{"compound": "GdPtCu3Be", "space_group": "P-6m2", "method": "r²SCAN", "magnetization M [μ_B/atom]": 0.00}
{"compound": "RbVO3", "space_group": "Pbcm", "method": "r²SCAN+rVV10", "shear elastic modulus [GPa]": 16, "elastic modulus [GPa]": 41}
{"compound": "Eu2Si2O7", "space_group": "C2/m", "method": "the Hubbard-I limit (on PBEsol, with multiplets scaled to measurement)", "valence-band-to-4f charge-transfer energy [eV]": 3.44, "Ln valence from DFT+Hubbard-I": 3}
{"compound": "CsC7P", "space_group": "C2/m", "method": "r²SCAN+rVV10", "mass per unit volume [g/cm3]": 3.06, "ΔE vs. competing phases [meV atom⁻¹]": 103, "E_coh [eV per atom]": 6.52, "total DOS at the Fermi energy [per eV per atom]": 0.03}
{"compound": "CsTlHfO3", "space_group": "C2/m", "method": "HSE", "calculated minimum vertical gap between the valence and conduction bands [eV]": 3.80}
{"compound": "SnBr2", "space_group": "Pnma", "method": "r²SCAN", "r2SCAN-calculated ε_inf": 5.48}
{"compound": "Pb3WO6", "space_group": "P21/m", "method": "GGA-PBE", "formation energy from the elements [eV per atom]": -1.60}
{"compound": "Ba3ZnAl2Si3", "space_group": "P-62m", "method": "r²SCAN", "mass per unit volume [g/cm3]": 4.12, "ΔE vs. competing phases [meV atom⁻¹]": -5, "E_coh [eV per atom]": 3.67, "total DOS at the Fermi energy [per eV per atom]": 0.42}